HSE06+BSE gives Ga₂Al₃N₅ in Imm2 (at a pressure of 15 GPa) a refractive index at λ = 589 nm from the Bethe–Salpeter equation of 2.265.
HSE06+BSE gives FrRb₃I₄ in Cmmm a refractive index at λ = 589 nm from the Bethe–Salpeter equation of 1.908.
HSE06+BSE gives SiN2 in Pa-3 (+2% uniaxial strain along [111], other dimensions held) a refractive index at λ = 589 nm from the Bethe–Salpeter equation of 2.337.
HSE06+BSE gives Ba₂SeH₂ in I4/mmm a refractive index at λ = 589 nm from the Bethe–Salpeter equation of 2.492.
HSE06+BSE predicts that Hf₃SnO₈ in C2/m has a refractive index at λ = 589 nm from the Bethe–Salpeter equation of 2.073.
HSE06+BSE gives MgZnO₂ in R3m (at a pressure of 5 GPa) a refractive index at λ = 589 nm from the Bethe–Salpeter equation of 1.988.
HSE06+BSE gives spinel magnesium orthogermanate ((001) in-plane biaxial strain of +2%) a refractive index at λ = 589 nm from the Bethe–Salpeter equation of 1.855. In experiments on unstrained Mg2GeO4 (Fd-3m), the refractive index is 1.769 (powder, at 589 nm, grain immersion in white light).
HSE06+BSE predicts that AlSiCN in P3m1 (-2.4% [11-20] uniaxial strain, lateral dimensions fixed) has a refractive index at λ = 589 nm from the Bethe–Salpeter equation of 2.490.
HSE06+BSE gives ScGaAl₂N₄ in P-42m a refractive index at λ = 589 nm from the Bethe–Salpeter equation of 2.426.
HSE06+BSE predicts that lithium gallium disulfide in I-42d has a refractive index at λ = 589 nm from the Bethe–Salpeter equation of 2.369.
HSE06+BSE gives Li₂PbGeS₄ in I-42m a refractive index at λ = 589 nm from the Bethe–Salpeter equation of 3.139.
HSE06+BSE gives ScAlN2 in R-3m (at 4 GPa) a refractive index at λ = 589 nm from the Bethe–Salpeter equation of 2.838.
HSE06+BSE predicts that YSH in P-6m2 has a refractive index at λ = 589 nm from the Bethe–Salpeter equation of 3.006.
HSE06+BSE predicts that zinc-blende boron nitride (+2% [001] uniaxial strain, lateral dimensions fixed) has a refractive index at λ = 589 nm from the Bethe–Salpeter equation of 2.249. In experiments on unstrained BN (cubic (zincblende), F-43m), the refractive index is 2.117 (at 589 nm, 300 K).
HSE06+BSE predicts that Mg2ZnO3 in Immm (at 8 GPa) has a refractive index at λ = 589 nm from the Bethe–Salpeter equation of 1.935.
HSE06+BSE predicts that La₂HfZrO₇ in Cm (at a pressure of 10 GPa) has a refractive index at λ = 589 nm from the Bethe–Salpeter equation of 2.288.
HSE06+BSE predicts that AgPbBr₃ in Pm ((001) biaxial strain, ε_∥ = +2.4%, ε_⊥ = 0) has a refractive index at λ = 589 nm from the Bethe–Salpeter equation of 2.343.
HSE06+BSE predicts that cubic SrF2 in Fm-3m (started as Pnma) has a refractive index at λ = 589 nm from the Bethe–Salpeter equation of 1.569. Measurements on it find a refractive index of 1.44 (nominal over transparency range).
G0W0+BSE predicts that thortveitite-type indium pyrosilicate (-1.6% [010] uniaxial strain) has a refractive index at λ = 589 nm from the Bethe–Salpeter equation of 1.843.
HSE06+BSE gives K2NiF4-type calcium orthosilicate a refractive index at λ = 589 nm from the Bethe–Salpeter equation of 1.965. As measured, Ca2SiO4 (larnite) has a refractive index of 1.715 (at 589 nm, single tabulated value).
G0W0+BSE predicts that KRbAl₂S₄ in Pm has a refractive index at λ = 589 nm from the Bethe–Salpeter equation of 1.858.
HSE06+BSE predicts that Mg₅ZnO₆ in P4/mmm has a refractive index at λ = 589 nm from the Bethe–Salpeter equation of 1.909.
HSE06+BSE predicts that InGa₂AlO₆ in R-3 (at a pressure of 10 GPa) has a refractive index at λ = 589 nm from the Bethe–Salpeter equation of 1.976.
HSE06+BSE gives AlB₂N₃ in P3m1 (at a pressure of 3 GPa) a refractive index at λ = 589 nm from the Bethe–Salpeter equation of 2.203.
HSE06+BSE predicts that Hf₃ZrO₈ in P-4m2 ((100) biaxial strain, ε_∥ = -2.25%, ε_⊥ = 0) has a refractive index at λ = 589 nm from the Bethe–Salpeter equation of 2.293.
HSE06+BSE gives MgLu₂GeO₆ in R3 (constrained to the MgIn₂GeO₆ lattice) a refractive index at λ = 589 nm from the Bethe–Salpeter equation of 1.988.
HSE06+BSE predicts that normal spinel magnesium aluminium oxide has a refractive index at λ = 589 nm from the Bethe–Salpeter equation of 1.776. Experiment gives it a refractive index of 1.719 (spinel, at 589 nm, artificial).
HSE06+BSE predicts that cubic perovskite barium zirconium oxide (under +3% shear between [110] and [001]) has a refractive index at λ = 589 nm from the Bethe–Salpeter equation of 2.261.
HSE06+BSE gives GeClI in Pnma a refractive index at λ = 589 nm from the Bethe–Salpeter equation of 2.849.
HSE06+BSE gives MgZn₂O₃ in P31m a refractive index at λ = 589 nm from the Bethe–Salpeter equation of 2.060.
HSE06+BSE gives phosphonium bromide in P4/nmm a refractive index at λ = 589 nm from the Bethe–Salpeter equation of 2.203.
HSE06+BSE gives CsKBrI in R3m (-1% uniaxial strain along [0001]) a refractive index at λ = 589 nm from the Bethe–Salpeter equation of 1.884.